{"compound": "gamma AlTi", "method": "GGA-PBEsol", "near-Fermi-level density of states (DOS, window half-width ≈ 0.2 eV) [states/eV per atom]": 0.917, "mean Fermi speed [10⁵ m/s]": 3.656, "Voigt–Reuss–Hill shear modulus [GPa]": 71.06, "polycrystalline Young's modulus (Hill) [GPa]": 178.2, "second-order elastic constant C11 [GPa]": 204.7, "second-order elastic constant C12 [GPa]": 67.16, "lab value": "AlTi (L1_0, P4/mmm): Young's modulus = 173 GPa (298 K); AlTi (γ, P4/mmm): shear modulus = 75.7 GPa (298 K)"}
{"compound": "hcp La", "space_group": "P63/mmc", "method": "GGA-PBEsol", "near-Fermi-level density of states (DOS, window half-width ≈ 0.2 eV) [states/eV per atom]": 1.850, "direction-averaged ωp [eV]": 5.277, "intraband plasma energy for polarisation parallel to the basal plane [eV]": 5.101, "bare c-axis plasma frequency ωp,c [eV]": 5.612, "direction-averaged ρλ [10⁻¹⁶ Ω m²]": 8.375, "basal-plane resistivity scaling figure of merit (ρ0λ) [10⁻¹⁶ Ω m²]": 9.016}
{"compound": "trigonal WV2CN2", "space_group": "P3m1", "method": "GGA-PBEsol", "near-Fermi-level density of states (DOS, window half-width ≈ 0.2 eV) [states/eV per atom]": 0.243, "Voigt–Reuss–Hill shear modulus [GPa]": 268.0, "polycrystalline Young's modulus (Hill) [GPa]": 645.7, "second-order elastic constant C11 [GPa]": 677.5, "second-order elastic constant C12 [GPa]": 213.4, "second-order elastic constant C13 [GPa]": 149.8}
{"compound": "trigonal RuTiCN", "space_group": "P3m1", "method": "AM05", "near-Fermi-level density of states (DOS, window half-width ≈ 0.2 eV) [states/eV per atom]": 0.461, "mean Fermi speed [10⁵ m/s]": 2.984}
{"compound": "LuLi", "space_group": "Pm-3m", "system": "on the lattice of LuAu", "method": "r²SCAN", "near-Fermi-level density of states (DOS, window half-width ≈ 0.2 eV) [states/eV per atom]": 0.857, "mean Fermi speed [10⁵ m/s]": 3.764, "Voigt–Reuss–Hill shear modulus [GPa]": 26.42, "polycrystalline Young's modulus (Hill) [GPa]": 66.99, "second-order elastic constant C11 [GPa]": 70.79, "second-order elastic constant C12 [GPa]": 36.71}
{"compound": "trigonal Bi2Mg2Cd", "space_group": "P-3m1", "method": "GGA-PBE", "near-Fermi-level density of states (DOS, window half-width ≈ 0.2 eV) [states/eV per atom]": 0.302}
{"compound": "AlB2-type ZrB2", "space_group": "P6/mmm", "system": "at 10 GPa", "method": "WC", "near-Fermi-level density of states (DOS, window half-width ≈ 0.2 eV) [states/eV per atom]": 0.100}
{"compound": "trigonal WVTa2C2", "space_group": "P3m1", "method": "GGA-PBEsol", "near-Fermi-level density of states (DOS, window half-width ≈ 0.2 eV) [states/eV per atom]": 0.399, "Voigt–Reuss–Hill shear modulus [GPa]": 140.5, "polycrystalline Young's modulus (Hill) [GPa]": 359.7, "second-order elastic constant C11 [GPa]": 497.7, "second-order elastic constant C12 [GPa]": 168.4, "second-order elastic constant C13 [GPa]": 156.7}
{"compound": "hexagonal RuAl", "space_group": "P63/mmc", "method": "GGA-PBEsol", "near-Fermi-level density of states (DOS, window half-width ≈ 0.2 eV) [states/eV per atom]": 0.552, "mean Fermi speed [10⁵ m/s]": 5.748, "Voigt–Reuss–Hill shear modulus [GPa]": 108.1, "polycrystalline Young's modulus (Hill) [GPa]": 276.2, "second-order elastic constant C11 [GPa]": 325.2, "second-order elastic constant C12 [GPa]": 115.4, "lab value": "RuAl (Pm-3m): shear modulus = 106 GPa (polycrystal, experimental column of Table 8); RuAl (B2, Pm-3m): Young's modulus = 267 GPa"}
{"compound": "L12 Pt3Sc", "space_group": "Pm-3m", "method": "r²SCAN", "near-Fermi-level density of states (DOS, window half-width ≈ 0.2 eV) [states/eV per atom]": 0.662, "mean Fermi speed [10⁵ m/s]": 4.043, "direction-averaged ωp [eV]": 4.928, "direction-averaged ρλ [10⁻¹⁶ Ω m²]": 10.28}
{"compound": "NiH", "space_group": "Fm-3m", "method": "GGA-PBEsol", "near-Fermi-level density of states (DOS, window half-width ≈ 0.2 eV) [states/eV per atom]": 0.395, "mean Fermi speed [10⁵ m/s]": 4.295, "direction-averaged ωp [eV]": 5.796, "direction-averaged ρλ [10⁻¹⁶ Ω m²]": 6.891}
{"compound": "cubic PtCu2Ni", "space_group": "F-43m", "method": "GGA-PBEsol", "near-Fermi-level density of states (DOS, window half-width ≈ 0.2 eV) [states/eV per atom]": 0.983, "mean Fermi speed [10⁵ m/s]": 2.241, "spin polarization ratio near the Fermi energy [%]": -41.10, "maximum site-projected spin moment [μ_B]": 0.356, "direction-averaged ωp [eV]": 4.243, "direction-averaged ρλ [10⁻¹⁶ Ω m²]": 10.54}